First-principles data

Ir5Sn7 (I4mm), -3% biaxial strain in the (001) plane | PET-OMAD-S (machine-learned potential) | cell volume per atom: 19.0 Å³/atom
Ta2NbAl9 (Fmmm) | PBEsol | electronic density of states near the Fermi level (within about 0.4 eV): 0.183 states/eV per atom
AgAlO2 (P63/mmc), at 8 GPa | r2SCAN+D3(BJ) | cell volume per atom: 10.4 Å³/atom; vs measured: AgAlO2 (P63/mmc) at ambient pressure: volume = 11.09 Å³/atom (diffraction)
TaNbN (Cm), -0.8% uniaxial strain along [100] | r2SCAN | computed VBM–CBM gap: 0.00 eV
ZrSi4N5 (R-3m) | MACE-MPA-0 (machine-learned potential) | C11: 140.2 GPa | C12: 248.8 GPa | C13: 20.09 GPa | C33: 99.74 GPa | C44: -2.44 GPa
CrNbN2 (P4/mmm) | PBE | electronic density of states near the Fermi level (within about 0.2 eV): 0.447 states/eV per atom | mean Fermi speed: 6.020 10⁵ m/s | spin polarization near the Fermi level: -0.87 % | highest spin magnetic moment among all atomic sites: 2.288 Bohr magnetons
InGa2PAs2 (P3m1) | PBE (remark: doubtful: the gap is so narrow that the bands may be crossed or inverted) | computed minimum direct band gap: 0.114 eV
La2Pd2ZnSn (Pc), +2.4% biaxial strain in the (100) plane, other dimensions held | RPBE | electronic density of states near the Fermi level (within about 0.4 eV): 0.691 states/eV per atom
Ag3PO4 (C2/c), +2% biaxial strain in the (010) plane, other dimensions held | LDA | computed minimum direct band gap: 0.737 eV
Ge-II | PET-MAD-S 1.6 (machine-learned potential) | cell volume per atom: 18.7 Å³/atom; vs measured: Ge (Fd-3m): volume = 22.63 Å³/atom (298 K, diffraction)
WMo2S4TeSe, 2D form, +1.5% biaxial strain in its plane | PBEsol (remark: doubtful) | ionization energy: 5.29 eV
t-Te, -1% uniaxial strain along [11-20] | PBE+D3(BJ) | frequency of the lowest Γ-point optical mode (negative values denote imaginary frequencies): 79.80 cm-1
Sb2Te3 (R-3m), -1% biaxial strain in the (0001) plane | PBE+D3(BJ) | strain component in the direction normal to (0001): 1.063 %
PrFeCo3B (P6/mmm) | PBE | a: 5.155 Å | c-axis lattice parameter: 6.807 Å
Li4MnCo3O8 (R-3m), -1% biaxial strain in the (0001) plane | PBE | strain component in the direction normal to (0001): 0.592 %
YFeCo3B (P6/mmm) | PBE | a: 5.050 Å | c-axis lattice parameter: 6.784 Å; vs measured: a = 5.066, c = 6.859 Å (CeCo4B type, 298 K)
ordered AlSe0.75S0.25 (P3m1), +0.8% biaxial strain in the (0001) plane | MACE-MPA-0+D3(BJ) (machine-learned potential) | cell volume per atom: 24.2 Å³/atom
NbMoAs4 (Cm), +2.4% uniaxial strain along [010], other dimensions held | r2SCAN | electronic density of states near the Fermi level (within about 0.2 eV): 0.465 states/eV per atom | energy relative to the unstrained structure: 5.858 meV per atom | uniaxial tensile stress (negative in compression): 4.462 GPa
Pb3SeTe2 (I4/mmm) | PBE (remark: doubtful: it includes the strain energy of another functional's geometry) | formation energy: -0.42 eV per atom
ZnSiN2 (P3m1) | r2SCAN | computed VBM–CBM gap: 0.83 eV
D022 TiAl3, at 3 GPa | PBE | computed VBM–CBM gap: 0.00 eV; vs measured: TiAl3 (phase not stated) at ambient pressure: band gap = 0 eV (metallic, no gap)
Li2Ba2Cd3Sn3 (Cm), -2.25% biaxial strain in the (100) plane | PBEsol (remark: doubtful: the k-mesh, or the interpolation on it, may be too coarse) | a: 13.13 Å | unit-cell parameter b: 4.655 Å | c-axis lattice parameter: 9.253 Å | crystal density: 6.173 g cm⁻³ | ⟨d_NN⟩: 2.900 Å | shortest Sn–neighbor distance in the first coordination shell: 2.695 Å
BaPbCl6 (R-3m) | WC (remark: without LO-TO splitting) | maximum zone-center phonon frequency (no LO-TO splitting): 264 cm-1
Ni (Fm-3m) | r2SCAN+rVV10 | cell volume per atom: 10.4 Å³/atom; vs measured: volume = 10.94 Å³/atom (293 K, diffraction)
tetragonal BaO2 | PBE0@PBE | computed minimum direct band gap: 4.659 eV
PdReSe4 (P3m1), at 0.5 GPa | PBE | electronic density of states near the Fermi level (within about 0.2 eV): 1.034 states/eV per atom | highest spin magnetic moment among all atomic sites: 0.000 Bohr magnetons
CuHFCl (R3m), +1% biaxial strain in the (0001) plane | PBE+D3(BJ) (remark: doubtful) | c-axis lattice parameter: 16.20 Å
GaBP2 (P-3m1), on the lattice of AlBP2 | rVV10 | electronic density of states near the Fermi level (within about 0.2 eV): 0.317 states/eV per atom
NbMoSe3S (P3m1) | PBEsol | density of states at the Fermi level: 0.509 states/eV per atom
BiCu3S3 (R-3), +0.8% biaxial strain in the (0001) plane | PBEsol | a: 6.723 Å | c-axis lattice parameter: 19.54 Å | crystal density: 6.457 g cm⁻³ | ⟨d_NN⟩: 2.398 Å | shortest Bi–neighbor distance in the first coordination shell: 2.836 Å | first-shell Bi bond distance (max.): 2.838 Å; vs measured: unstrained BiCu3S3 (phase not stated): density = 5.9 g/cm³ (synthetic, fused; specific gravity)
Mo4SSe4Te3 (Pm) | PET-OMAD-S (machine-learned potential) (remark: doubtful: it includes the strain energy of another functional's geometry) | formation energy: -0.54 eV per atom
SrMgTi2O6 (I4mm) | PBE (remark: without LO-TO splitting) | maximum zone-center phonon frequency (no LO-TO splitting): 820 cm-1